Computed values

1. vacancy-ordered double perovskite TiRb2Cl6: DFT-PBE ρ_calc 2.654 g/cm³, average nearest-neighbor distance 2.645 angstrom, lattice parameter a 10.26 angstrom, average nearest-neighbor distance at the 6-coordinate Ti site 2.363 angstrom [measured: density 2.92 g/cm³ (298 K), a = 9.94 Å (K2PtCl6 type (J1_1))]
2. ordered Ba0.5Sr0.5RuO3 in P4/mmm, #123, +2% [110] uniaxial strain: DFT-PBE mean density of states in a window of roughly ±0.2 eV centred on EF 0.467 states/eV per atom, DOS spin polarization near EF -3.87 %, max. atomic spin moment ms 1.014 μ_B, strain-induced change in total energy 3.274 meV per atom, uniaxial tensile stress (negative in compression) 4.111 GPa
3. ordered Mg0.75Cd0.125Zn0.125O in P2/m, #10, +1.5% (010) biaxial strain, out-of-plane dimension fixed: DFT-r2SCAN strain-induced change in total energy 5.162 meV per atom, half-trace of the in-plane stress tensor (compression negative) 5.802 GPa
4. ordered Na1.5Li1.5P in Pmmm, #47: DFT-PBEsol ΔEf -0.34 eV/atom
5. Sn2S2SeTe in P3m1, +2% biaxial strain in the (0001) plane: PBE+D3(BJ) strain perpendicular to the (0001) plane -2.174 %
6. rock-salt KH: DFT-PBEsol theoretical energy band gap 3.25 eV
7. Si3P4 in P6_3/m, #176, pressure: 4 GPa: RPBE mean atomic volume 21.0 Å^3/atom
8. ordered Ba0.5Sr0.5HfO3 in P4/mmm, #123, +1.6% (001) biaxial strain, out-of-plane dimension fixed: DFT-PBEsol theoretical energy band gap 3.54 eV
9. Rb4Cu3CoF12 in Amm2: DFT-r2SCAN total magnetic moment per atom 0.10 μ_B/atom
10. Ga3Mn5 in P6_3/mcm, #193: DFT-PBEsol theoretical energy band gap 0.00 eV
11. MoSi2C3 in P3m1, #156, +1% equibiaxial strain in (0001): PET-OMat-S (machine-learned potential) mean atomic volume 11.4 Å^3/atom
12. ordered RbCl0.5Br0.5 in P4/mmm, #123, same cell size and shape as Cs2ClBr: HSE06+D3(BJ) theoretical minimum direct band gap 4.940 eV
13. ordered Sc0.5In0.5N in C2/m, #12: MACE-MPA-0 (machine-learned potential) ΔEf -0.81 eV/atom
14. TiCrCN in Pmmm, #47: MACE-MPA-0 (machine-learned potential) mean atomic volume 8.9 Å^3/atom
15. AuBr in Fm-3m, #225: DFT (LDA) mean atomic volume 21.5 Å^3/atom [measured: AuBr (I41/amd): volume 27.85 Å³/atom (diffraction)]
16. ordered Hf0.5Zr0.25Ti0.25O2 in P-4m2, #115: DFT-PBE theoretical minimum direct band gap 2.349 eV
17. PdNiGe2 in Pmc21, -4.5% biaxial strain in the (001) plane: DFT-r2SCAN mean density of states in a window of roughly ±0.2 eV centred on EF 0.266 states/eV per atom, strain-induced change in total energy 30.65 meV per atom, half-trace of the in-plane stress tensor (compression negative) -7.723 GPa
18. CdLu2Se4 in Fd-3m, #227, +0.5% equibiaxial strain in (110): PET-OMat-S (machine-learned potential) mean atomic volume 28.3 Å^3/atom
19. Sn2PbBaO6 in Amm2, #38, -1.5% equibiaxial strain in (100): DFT-PBEsol theoretical minimum direct band gap 1.835 eV
20. TaRuIrCo in Pmmm, +1.6% uniaxial strain along [100], other dimensions held: DFT-r2SCAN mean density of states in a window of roughly ±0.2 eV centred on EF 0.803 states/eV per atom, average band velocity magnitude at EF 4.018 10⁵ m/s, strain-induced change in total energy 4.410 meV per atom, uniaxial tensile stress (negative in compression) 6.535 GPa
21. Sc3B4N7 in Cm, #8, pressure: 2 GPa: r2SCAN+rVV10 mean atomic volume 11.2 Å^3/atom
22. TiRuBa2O6 in P4/mmm, #123: DFT-r2SCAN theoretical energy band gap 0.00 eV
23. NiPtGeSi in Pmn2_1, #31, same cell size and shape as PtPdGeSi: DFT-PBEsol theoretical energy band gap 0.00 eV
24. HfMgSi2O7 in C2, #5, +3% [010] uniaxial strain: DFT-PBE strain-induced change in total energy 5.079 meV per atom, uniaxial tensile stress (negative in compression) 4.827 GPa